| Compound | Symmetry | Method | Remark | Result | measured |
|---|---|---|---|---|---|
| intermetallic Ti$_2$ZrCoRh$_2$ | I4mm, No. 107 | DFT (PBEsol) | - | calculated density 8.460 g cm⁻³; mean nearest-neighbour (NN) spacing 2.601 angstrom; unit-cell parameter a 4.215 angstrom; lattice constant c 19.97 angstrom; mean nearest-neighbour (NN) distance of cobalt for a coordination number of 4 2.539 angstrom; mean nearest-neighbour (NN) distance of rhodium for a coordination number of 4 2.575 angstrom | - |
| intermetallic LaPt$_4$ | I4/mmm, No. 139 | DFT (PBEsol) | - | calculated density 16.39 g cm⁻³; mean nearest-neighbour (NN) spacing 2.630 angstrom; unit-cell parameter a 6.413 angstrom; lattice constant c 4.529 angstrom; mean nearest-neighbour (NN) distance of platinum for a coordination number of 9 2.838 angstrom | - |
| Li6TaNb4VCo6Al6 | P1 | DFT (r2SCAN) | - | calculated density 6.094 g cm⁻³; mean nearest-neighbour (NN) spacing 2.476 angstrom; unit-cell parameter a 7.279 angstrom; b-axis lattice constant 7.290 angstrom; lattice constant c 7.293 angstrom; mean nearest-neighbour (NN) distance of tantalum for a coordination number of 14 2.754 angstrom | - |
| strontium calcium zirconium oxide (Sr$_3$CaZr$_4$O$_{12}$) | P-42m, No. 111 | hybrid DFT (HSE06) | - | calculated density 5.216 g cm⁻³; mean nearest-neighbour (NN) spacing 2.180 angstrom; unit-cell parameter a 5.738 angstrom; lattice constant c 8.312 angstrom; mean nearest-neighbour (NN) distance of strontium for a coordination number of 8 2.737 angstrom; mean nearest-neighbour (NN) distance of calcium for a coordination number of 8 2.691 angstrom | - |
| copper tantalum niobium antimonide (Cu$_2$Ta$_3$NbSb$_6$) | Fmm2, No. 42 | DFT (r2SCAN) | - | calculated density 10.47 g cm⁻³; mean nearest-neighbour (NN) spacing 2.792 angstrom; unit-cell parameter a 7.514 angstrom; b-axis lattice constant 7.535 angstrom; lattice constant c 16.74 angstrom; mean nearest-neighbour (NN) distance of niobium for a coordination number of 9 2.879 angstrom | - |
| Mg2ZnNiO4 | Pm | DFT (r2SCAN) | - | calculated density 4.204 g cm⁻³; mean nearest-neighbour (NN) spacing 1.964 angstrom; mean nearest-neighbour (NN) distance of zinc for a coordination number of 4 1.984 angstrom; mean nearest-neighbour (NN) distance of nickel for a coordination number of 4 1.970 angstrom | - |
| ZnCd$_7$SeTe$_7$ | Pmm2, No. 25 | DFT (r2SCAN) | - | calculated density 5.649 g cm⁻³; mean nearest-neighbour (NN) spacing 2.755 angstrom; unit-cell parameter a 4.554 angstrom; b-axis lattice constant 9.151 angstrom; lattice constant c 12.87 angstrom; mean nearest-neighbour (NN) distance of zinc for a coordination number of 4 2.637 angstrom | - |
| palladium platinum sulfide (PdPtS$_4$) | Fdd2, No. 43 | DFT (r2SCAN) | - | calculated density 6.690 g cm⁻³; mean nearest-neighbour (NN) spacing 2.164 angstrom; unit-cell parameter a 9.646 angstrom; b-axis lattice constant 11.33 angstrom; lattice constant c 7.806 angstrom; mean nearest-neighbour (NN) distance of platinum for a coordination number of 6 2.507 angstrom | - |
| Ag6ZrSnSe8 | Amm2 | DFT (r2SCAN) | - | calculated density 5.658 g cm⁻³; mean nearest-neighbour (NN) spacing 2.579 angstrom; unit-cell parameter a 8.500 angstrom; b-axis lattice constant 8.541 angstrom; lattice constant c 12.04 angstrom; mean nearest-neighbour (NN) distance of tin for a coordination number of 4 2.564 angstrom | - |
| Mn3Fe6Co4Ni2 | P-1 | DFT (PBEsol) | doubtful | calculated density 9.169 g cm⁻³; mean nearest-neighbour (NN) spacing 2.428 angstrom; unit-cell parameter a 4.222 angstrom; b-axis lattice constant 4.225 angstrom; lattice constant c 10.09 angstrom; mean nearest-neighbour (NN) distance of cobalt for a coordination number of 12 2.447 angstrom | - |
| Al$_6$As$_5$Se | C2/m, No. 12 | DFT (PBEsol) | - | calculated density 4.680 g cm⁻³; mean nearest-neighbour (NN) spacing 2.607 angstrom; unit-cell parameter a 6.418 angstrom; b-axis lattice constant 11.21 angstrom; lattice constant c 6.435 angstrom; ∠(a, c) of the conventional cell 109.4 ° | - |
| intermetallic PdPt$_3$Cu$_2$Al$_2$ | Fmm2, No. 42 | DFT (r2SCAN) | - | calculated density 13.22 g cm⁻³; mean nearest-neighbour (NN) spacing 2.624 angstrom; unit-cell parameter a 5.704 angstrom; b-axis lattice constant 6.789 angstrom; lattice constant c 11.33 angstrom; mean nearest-neighbour (NN) distance of platinum for a coordination number of 12 2.701 angstrom | - |
| orthorhombic La$_2$CoO$_4$ | - | DFT (r2SCAN) | - | calculated density 6.936 g cm⁻³; mean nearest-neighbour (NN) spacing 2.166 angstrom; unit-cell parameter a 5.408 angstrom; b-axis lattice constant 12.66 angstrom; lattice constant c 5.603 angstrom; mean nearest-neighbour (NN) distance of cobalt for a coordination number of 4 1.957 angstrom | a = 5.488, b = 12.548, c = 5.49 Å (diffraction, on the paper's own axes) |
| cobalt zirconium niobium germanide (Co$_4$ZrNbGe$_4$) | Cmmm, No. 65 | DFT (r2SCAN) | - | calculated density 8.413 g cm⁻³; mean nearest-neighbour (NN) spacing 2.400 angstrom; unit-cell parameter a 5.284 angstrom; b-axis lattice constant 10.04 angstrom; lattice constant c 5.286 angstrom; mean nearest-neighbour (NN) distance of zirconium for a coordination number of 16 3.021 angstrom | - |
| YSc5C2 | C2/m | DFT (r2SCAN) | - | calculated density 3.426 g cm⁻³; mean nearest-neighbour (NN) spacing 2.307 angstrom; unit-cell parameter a 5.842 angstrom; b-axis lattice constant 10.26 angstrom; lattice constant c 5.838 angstrom; ∠(a, c) of the conventional cell 110.6 ° | - |
| intermetallic TiHfZr$_7$ | P-6m2, No. 187 | DFT (r2SCAN) | - | calculated density 7.186 g cm⁻³; mean nearest-neighbour (NN) spacing 2.914 angstrom; unit-cell parameter a 8.626 angstrom; lattice constant c 3.101 angstrom; mean nearest-neighbour (NN) distance of zirconium for a coordination number of 11 3.148 angstrom; mean nearest-neighbour (NN) distance of hafnium for a coordination number of 11 3.244 angstrom | - |